Computed values

RS-DDH run on CdSiO₃ (Ibam) finished: theoretical minimum direct band gap = 5.899 eV; vs measured: CdSiO3 (P21/c): band gap = 5.1 eV (powder, 10 K, synchrotron UV-VUV luminescence excitation edge)
PBEsol run on BaMgAl2Si (Imm2) finished: softest optical mode frequency at q = 0 (negative if unstable) = 113.0 1/cm, λ = 0.272, electron MFP at 300 K = 9.379 nm
HSE06 run on Al₃PdZr₂ (R3̄m), ε = +3% along [11̄00], all other strain components zero finished: density of electronic states g(E) within roughly 0.2 eV on either side of the Fermi level = 0.588 states/eV per atom, strain-induced change in total energy = 11.26 meV per atom, axial stress under uniaxial loading (tensile positive) = 6.775 GPa
r²SCAN run on ScGe2 (Cmcm), +3.6% uniaxial strain along [001] finished: softest optical mode frequency at q = 0 (negative if unstable) = 81.07 1/cm
PBEsol run on Na₂GeN₂ (I4/mmm), ε_biax = +1.5% in the (100) plane finished: strain-induced change in total energy = 2.581 meV per atom, average in-plane stress (σxx + σyy)/2 (tensile > 0) = 1.653 GPa
PET-OMat-S (machine-learned potential) run on AlGa₂BSb₄ (P3m1) finished: C44 = 26.38 GPa, Poisson's ratio νH in the Hill approximation = 0.258, Vickers hardness (empirical model) = 4.512 GPa, longitudinal wave speed cL in a polycrystal = 4.244 km s⁻¹, polycrystalline shear wave velocity = 2.423 km s⁻¹, elastic Debye temperature θD = 266.9 K
LDA run on ordered CdSiP₀.₅Sb₀.₅As (C2) finished: E_form = -0.06 eV/atom
HSE06 run on chalcopyrite GaCuSe₂ (I4̄2d), ε_biax = +1% in the (100) plane finished: lattice parameter c = 11.22 Å, mass per unit volume = 5.408 g/cc, mean nearest-neighbour distance = 2.437 Å, shortest center-to-vertex distance in the Ga coordination polyhedron = 2.434 Å, longest Ga bond length in the first coordination shell = 2.436 Å, ε⊥ (normal to the (100) plane) = -1.148 %; vs measured: unstrained GaCuSe2 (chalcopyrite, I-42d): a = 5.618, c = 11.01 Å (298 K), density = 5.56 g/cm³
HSE06 run on AlCu₂Ag (P6̄m2) (remark: doubtful: it includes the strain energy of another functional's geometry) finished: E_form = -0.05 eV/atom
PBEsol run on KBSiS4 (I-4) (remark: without LO-TO splitting) finished: top zone-centre optical mode = 598 1/cm
PBEsol run on In₈Ta₃Hf (I4/mmm) finished: E_form = 0.02 eV/atom
PET-MAD-S 1.6 (machine-learned potential) run on Al₂ZnO₄ spinel finished: atomic volume = 9.4 Å3/atom; vs measured: volume = 9.46 Å³/atom (diffraction)
PBEsol run on alpha-PbO2-type SnO2 (Pbcn) finished: atomic volume = 11.9 Å3/atom; vs measured: SnO2 (P42/mnm): volume = 11.92 Å³/atom (diffraction)
vdW-DF2 run on ordered Mg₀.₂₅Cd₀.₂₅Zn₀.₅Se₀.₅S₀.₅ (C2) finished: atomic volume = 25.6 Å3/atom
PET-OMat-S (machine-learned potential) run on BaCu2GeS4 (P3121) finished: atomic volume = 22.1 Å3/atom; vs measured: BaCu2GeS4 (P31): volume = 21.65 Å³/atom (diffraction)
r²SCAN run on Sc₂Se₂Te (Immm), under 1 GPa finished: longest Sc bond length in the first coordination shell = 2.895 Å, relative change in volume ΔV/V0 = -2.135 %